* Au2Pb (Fd-3m), neutral Pb vacancy, 24-atom cell, Pb-rich: r2SCAN (remark: doubtful: it includes the strain energy of another functional's geometry) defect formation energy 0.70 eV
* α-cristobalite GeO2, neutral O interstitial (O_i), 24-atom host supercell: PBE largest shift of a host atom 0.842 Å
* MoRuP (P-62m), (10-10) slab, d_slab = 10.5 Å: r2SCAN+rVV10 density of states within about 0.2 eV of the Fermi level 0.849 states/eV per atom
* ScSbSe2Te (R3m): MACE-MPA-0+D3(BJ) (machine-learned potential) elastic constant C44 15.90 GPa, Poisson's ratio (Hill average) 0.244
* BN (P-6m2): HSE06@PBE theoretical band gap 5.63 eV; vs measured: optical gap 6.04 eV (deep-UV cryogenic micro-photoluminescence of the exciton)
* ScInN2 (C2/m): PBEsol mean electron mass 0.44 m_e
* Mg14HfSn (Amm2), neutral O interstitial, 32-atom cell: LDA density of states within about 0.4 eV of the Fermi level 0.455 states/eV per atom
* In2BiTe3 (P-3m1), (10-10) slab, d_slab = 7.7 Å: PBEsol work function 4.18 eV